Calculations on a (1 1 0) slab of GaInAsSb (space group P4mm, no. 99) (13.4 Å film) with HSE06 (remark: doubtful: it includes the strain energy of another functional's geometry) yield a surface energy σ of 0.19 J/m^2. With rev-vdW-DF2, we obtain for Al substituting for Ga in CoGaSn (space group F-43m) (1 in 8) (remark: doubtful: it includes the strain energy of another functional's geometry) an energy of substitution of -0.31 eV. With LDA, we obtain for BaCa (space group P4/nmm) (remark: doubtful: it includes the strain energy of another functional's geometry) a formation energy of 0.11 eV atom⁻¹. Calculations on Nb3Ir4Zn (space group P4/mmm) with PET-OMat-S (machine-learned potential) yield an elastic modulus C<sub>44</sub> of 104.3 GPa, a ν<sub>VRH</sub> of 0.334, a longitudinal sound velocity v<sub>l</sub> (polycrystalline) of 4.794 km s⁻¹, a transverse elastic wave velocity in the polycrystal of 2.393 km s⁻¹ and a Debye characteristic temperature from elastic data of 319.2 K. Calculations on a (0 0 1) slab of In<sub>2</sub>Sr<sub>3</sub>P<sub>4</sub> (space group Pnnm, no. 58) (8.6 Å film) with GGA-PBEsol yield a surface energy σ of 0.86 J/m^2. Calculations on AlCuBr<sub>4</sub> (space group C2, no. 5) with r²SCAN yield an atomic volume of 29.5 Å³/atom. As measured, AlCuBr4 (P-42c) has a volume of 29.04 Å³/atom (293 K, diffraction). Calculations on a (1 1 1) slab of RhIr<sub>3</sub> (space group Pm-3m, no. 221) (13.2 Å film) with HSE06 (remark: doubtful) yield a density of states N(E) averaged over approximately E<sub>F</sub> ± 0.2 eV of 0.878 states/eV per atom. With HLE17, we obtain for MnRbFrF<sub>6</sub> (space group F-43m, no. 216) a maximum spin magnetic moment on a single atom of 2.939 μB. With MACE-MPA-0 (machine-learned potential), we obtain for the Sc<sub>Ta</sub> defect (3-fold site) in AlTa<sub>3</sub>C<sub>2</sub> MAX phase (1 in 24) an energy of substitution of -0.19 eV. With HLE17, we obtain for an ultrathin sheet of SiAsS (space group P-1, no. 2) (1 layer) an electron affinity χ of 4.61 eV. Calculations on the Mg<sub>Ag</sub> defect in GaAgTe<sub>2</sub> (space group P-4m2, no. 115) (1 in 8) with PET-MAD-S 1.6 (machine-learned potential) yield an energy of substitution of -1.35 eV. With r²SCAN, we obtain for the neutral V<sub>Mo</sub> defect in SnMo<sub>6</sub>Se<sub>8</sub> (space group R-3, no. 148) (30-atom cell) an average displacement of first-nearest-neighbor atoms away from the defect site of -0.045 Å and a largest atomic shift in the host crystal of 0.618 Å. With MACE-MPA-0 (machine-learned potential), we obtain for Ir<sub>5</sub>Y (space group P6/mmm, no. 191) a bulk modulus B<sub>0</sub> of 239 GPa. Calculations on Si substituting for Mo in MoAl5 (space group C2/c) (1 in 6) with r²SCAN yield an a-axis length of 8.483 Å, a b-axis lattice constant of 4.895 Å, a unit-cell parameter c of 9.263 Å, a doped-site bond distance d<sub>avg</sub>, averaged over the 12 nearest neighbours of 2.802 Å and a relative change in mean atomic volume of 0.688 %. Calculations on InLuI<sub>6</sub> (space group C2, no. 5) with PBEsol+D3 yield a calculated band gap E<sub>g</sub> of 1.26 eV. Calculations on a (110) film of TiPt (about 8 Å thick, with Au for the outermost Pt) with GGA-PBEsol yield an average nearest-neighbor distance of 2.602 Å, an out-of-plane distance between the outermost atoms of 7.190 Å and a distance from a substituted site to the nearest host atom in the film of 2.657 Å. With LDA, we obtain for SnSiCo6Ge4 (space group P6/mmm) (remark: doubtful: it includes the strain energy of another functional's geometry) a formation energy of -0.34 eV atom⁻¹. Calculations on AlGa<sub>2</sub>Ni<sub>4</sub>Y (space group R-3m, no. 166) with r²SCAN yield a density of states N(E) averaged over approximately E<sub>F</sub> ± 0.2 eV of 0.426 states/eV per atom, a shear modulus (VRH average) of 58.41 GPa, a VRH Young's modulus of 152.2 GPa, an elastic modulus C<sub>11</sub> of 242.8 GPa, an elastic modulus C<sub>12</sub> of 112.6 GPa and an elastic modulus C<sub>13</sub> of 82.36 GPa. With optB86b-vdW, we obtain for Hf substituting for Nb in NbVF6 (space group Fm-3m) (1 in 4) (remark: not the ground state) a density of states N(E) averaged over approximately E<sub>F</sub> ± 0.4 eV of 0.526 states/eV per atom, a spin polarization P close to the Fermi level of -41.80 %, a total magnetic moment per cell of 9 μB and a maximum spin magnetic moment on a single atom of 2.513 μB. Calculations on the neutral Al<sub>Ga</sub> defect in AlGaS<sub>3</sub> (space group R32, no. 155) (40-atom cell, from the pure elements) with WC (remark: doubtful: it includes the strain energy of another functional's geometry) yield a defect formation energy of -1.43 eV. Calculations on a neutral U-on-Fe antisite (site 2 of 2) in UFe8Al4 (space group C2/m) (26-atom cell, from the pure elements) with LDA (remark: doubtful: it includes the strain energy of another functional's geometry) yield a defect formation energy of -1.53 eV. Calculations on TiMn<sub>2</sub>S<sub>4</sub> (space group C2/m, no. 12) with optB86b-vdW (remark: doubtful: it includes the strain energy of another functional's geometry) yield a formation energy of -1.02 eV atom⁻¹. Calculations on the In<sub>Al</sub> defect (next to 6 Al, 3 Cu and 3 W) in Al<sub>8</sub>Cu<sub>2</sub>MoW (space group P312, no. 149) (1 in 24) with optB86b-vdW yield a density of states N(E) averaged over approximately E<sub>F</sub> ± 0.4 eV of 0.575 states/eV per atom. With LAK, we obtain for the (010) surface of LaSbP2 (space group Cm) (11.9 Å film) (remark: doubtful: it includes the strain energy of another functional's geometry) a surface energy σ of 0.74 J/m^2.